HSE06@PBE predicts that Ag₂PbGeTe₄ [No. 40] (-0.8% biaxial strain in the (001) plane) has a computed direct band gap of 1.001 eV.
r²SCAN predicts that silver indium gallium antimonide (Ag₃In₃GaSb) [No. 6] has a formation energy per atom of 0.06 eV atom⁻¹.
GGA-PBEsol gives Nb5Co11 [P4mm] a formation energy per atom of -0.12 eV atom⁻¹.
PET-OMat-S (machine-learned potential) gives orthorhombic Ti₃Sn (-1% uniaxial strain along [010]) a strain energy per atom of 0.340 meV/atom and a σ (uniaxial, tension positive) of -0.604 GPa.
rSCAN predicts that NaCl-type InSb (+1.5% biaxial strain in the (001) plane) (remark: doubtful) has a strain energy per atom of 3.677 meV/atom.
GGA-PBEsol gives hcp Pt [P63/mmc] (remark: doubtful) an electronic density of states near the Fermi level (within about 0.2 eV) of 1.949 states/eV per atom.
DFT-LDA predicts that cadmium platinum hydride (CdPtH₆) [No. 148] (at 1.5 GPa) (remark: doubtful) has a hole effective mass (harmonic mean over directions) of 0.358 m₀.
SevenNet-0+D3(BJ) (machine-learned potential) gives lithium lanthanum yttrium phosphide (Li₆LaYP₄) [No. 10] a Hill shear modulus of 37.67 GPa and a modulus of elasticity (Hill average) of 94.90 GPa.
r2SCAN+rVV10 predicts that vulcanite CuTe [No. 59] has an electronic density of states near the Fermi level (within about 0.2 eV) of 0.330 states/eV per atom and a mean carrier speed at the Fermi energy of 7.637 10⁵ m/s.
GGA-PBEsol predicts that TiPd₃Al₂ intermetallic [No. 164] has a formation energy per atom of -0.81 eV atom⁻¹.
Measurements on unstrained ZnS (cubic, F-43m) find a density of 4.08 g/cm³. GGA-PBE predicts that zinc-blende ZnS (+0.5% uniaxial strain along [110]) has a D_calc of 4.001 g/cm^3, a mean distance to the closest neighbouring atom of 2.358 angstrom, a distance from sulfur to the closest atom in its first coordination shell of 2.358 angstrom, a longest S–X distance (X = first-shell neighbor) of 2.361 angstrom and an average Poisson strain of -0.145 %.
PBE0@PBE gives ordered CaS₀.₅Se₀.₅ [No. 187] a computed energy gap of 4.38 eV.
GGA-PBE predicts that Li4AgBr5 [I4/mmm] has an effective mass of electrons of 0.39 m₀.
DFT-LDA gives LaAsO₄ [No. 141] (at 4 GPa) a lowest optical phonon frequency at Γ (imaginary shown as negative) of 33.51 cm^-1, an orientationally averaged electronic relative permittivity εr,∞ of 3.714, a directionally averaged long-wavelength refractive index of 1.927 and an optical birefringence (extraordinary minus ordinary) of 0.091.
rev-vdW-DF2 gives tin rhenium sulfide (SnReS₄) [No. 187] a formation energy per atom of -0.26 eV atom⁻¹.
rigid-ion Morse (force field) predicts that kyanite (Al₂SiO₅) (+2% uniaxial strain along [001]) has a strain energy per atom of 2.948 meV/atom and a σ (uniaxial, tension positive) of 5.076 GPa.
r2SCAN+rVV10 gives WRu₃ intermetallic [No. 166] (remark: doubtful: it includes the strain energy of another functional's geometry) a formation energy per atom of 0.42 eV atom⁻¹.
SevenNet-l3i5 (machine-learned potential) predicts that platinum copper germanide (PtCuGe₂) [No. 58] has a volume per atom of 16.8 Å^3/atom.
GGA-PBEsol gives VGe₂Sb [No. 160] a volume per atom of 19.2 Å^3/atom.
Measurements on unstrained InCl (P213) find a volume of 29.56 Å³/atom (diffraction). PET-OMAD-S (machine-learned potential) gives indium chloride (InCl) [No. 63] (-2.4% uniaxial strain along [010]) a volume per atom of 27.4 Å^3/atom.
As measured, AgI (cubic) has a density of 5.683 g/cm³ (303 K). r²SCAN gives silver iodide (AgI) [No. 63] a D_calc of 6.718 g/cm^3, a mean distance to the closest neighbouring atom of 2.981 angstrom, an a-axis length of 4.074 angstrom, a lattice parameter b of 13.59 angstrom, a c-axis length of 4.193 angstrom and a ⟨d⟩ from the Ag site to its 7 NNs of 3.066 angstrom.
GGA-PBE predicts that mercury cadmium oxide (HgCd₂O₃) [No. 8] has a formation energy per atom of -0.74 eV atom⁻¹.
MACE-MPA-0 (machine-learned potential) gives Ni₃Pd₃Sn₂ intermetallic [No. 25] a volume per atom of 14.8 Å^3/atom.
GGA-PBEsol predicts that CeNi₅ intermetallic [No. 191] (at 12 GPa, started as Imm2) has a net magnetization of 0.11 Bohr magnetons per atom.
MACE-MPA-0 (machine-learned potential) gives rubidium tantalum niobium oxide (Rb₂TaNbO₆) [No. 225] a polycrystalline longitudinal sound velocity of 6.968 km s⁻¹, a transverse sound velocity vt of the polycrystalline aggregate of 4.144 km s⁻¹ and a Debye temperature (elastic) of 571.5 K.
GGA-PBEsol gives Cd₄Hg₄S₇Se [No. 6] (-0.5% biaxial strain in the (001) plane) a volume per atom of 25.4 Å^3/atom.
GGA-PBEsol gives InGa3AlAs5 [Imm2] (Imm2 order with 40% unlike pairs) a volume per atom of 23.8 Å^3/atom.
r²SCAN gives cadmium mercury zinc selenide (CdHgZnSe₃) [No. 8] an effective mass of electrons of 0.06 m₀.
CHGNet 0.3.0 (machine-learned potential) gives In₂AlAs₂Sb [No. 44] (remark: without LO-TO splitting) a highest Γ-point phonon frequency of 264 cm^-1.
MACE-MPA-0 (machine-learned potential) gives MnSnNBi [No. 156] (remark: not the ground state; doubtful: it relaxed to a cell whose proportions differ from the given one's by over 8%) a volume per atom of 21.7 Å^3/atom.
Experiment gives ZnTiO3 (R-3) a formation enthalpy of -309.1 kcal/mol (298 K). revTPSS predicts that ZnTiO3 [C2/m] (remark: doubtful: it includes the strain energy of another functional's geometry) has a formation energy per atom of -2.24 eV atom⁻¹.
r²SCAN predicts that AgCuAl₂ intermetallic [No. 187] has a volume per atom of 14.9 Å^3/atom.